{"compound": "chalcopyrite ZnGeAs2", "space_group": "#122", "method": "WC", "calculated energy gap [eV]": 0.00, "experimental value": "band gap = 1.15 eV"}
{"compound": "Ca3MgTe4", "space_group": "#221", "method": "TM", "mh* (harmonic average over directions) [m0]": 0.280, "formation energy referenced to the Fm-3m phases of CaTe and MgTe [meV atom⁻¹]": 38.80}
{"compound": "LuScTe2BrCl", "space_group": "#25", "system": "biaxial ε∥ = +1.5%, (001) plane", "method": "rVV10", "strain energy [meV atom⁻¹]": 4.017, "half-trace of the in-plane stress tensor (compression negative) [GPa]": 1.322}
{"compound": "NaLuS2", "space_group": "#166", "method": "HSE06 hybrid DFT", "calculated energy gap [eV]": 3.27}
{"compound": "NbSnS2Se2", "space_group": "#164", "system": "biaxial ε∥ = +2.4%, (0001) plane", "method": "rVV10", "remark": "without LO-TO splitting", "highest optical phonon frequency at Γ [cm-1]": 320}
{"compound": "KRuF6", "space_group": "#148", "method": "r2SCAN meta-GGA", "remark": "doubtful", "frequency of the lowest Γ-point optical mode (negative values denote imaginary frequencies) [cm-1]": 31.44}
{"compound": "Ag2Cu", "space_group": "I4/mmm", "method": "HSE12s", "density of states within about 0.2 eV of the Fermi energy [states/eV per atom]": 0.231, "mean magnitude of the group velocity on the Fermi surface [10⁵ m/s]": 12.72}
{"compound": "Ca2Au", "space_group": "Cmce", "system": "-0.5% uniaxial strain along [100]", "method": "HISS", "remark": "without LO-TO splitting", "highest optical phonon frequency at Γ [cm-1]": 175}
{"compound": "Sr6SnS8", "space_group": "Fm-3m", "method": "SCAN", "average electron effective mass [m0]": 0.39}
{"compound": "SrNiF6", "space_group": "R-3m", "system": "at 4 GPa", "method": "HSE06 hybrid DFT", "calculated lowest direct bandgap [eV]": 4.071}
{"compound": "Hf2CuGe", "space_group": "P4/mmm", "method": "HSEsol", "bulk modulus [GPa]": 139}
{"compound": "BGaAl3As5", "space_group": "#44", "method": "r2SCAN meta-GGA", "mh* (harmonic average over directions) [m0]": 0.236}
{"compound": "Ca3LaFe4C4", "space_group": "#107", "system": "biaxial ε∥ = -1.5%, (100) plane", "method": "r2SCAN meta-GGA", "cell volume per atom [Å^3/atom]": 15.8}
{"compound": "Rh7In", "space_group": "#225", "method": "DFT (PBEsol)", "bulk modulus [GPa]": 260}
{"compound": "BaCaZn2Ge2", "space_group": "#164", "method": "r2SCAN meta-GGA", "remark": "doubtful", "ρab (phonon-limited, 300 K) [μΩ cm]": 86.91, "c-axis ρe-ph at 300 K [μΩ cm]": 427.6, "EPC constant λ": 0.286, "300 K electron mean free path [nm]": 12.39}
{"compound": "B2S3", "space_group": "#36", "method": "DFT-LDA", "calculated energy gap [eV]": 2.00, "experimental value": "B2S3 (phase not stated): band gap = 3.7 eV"}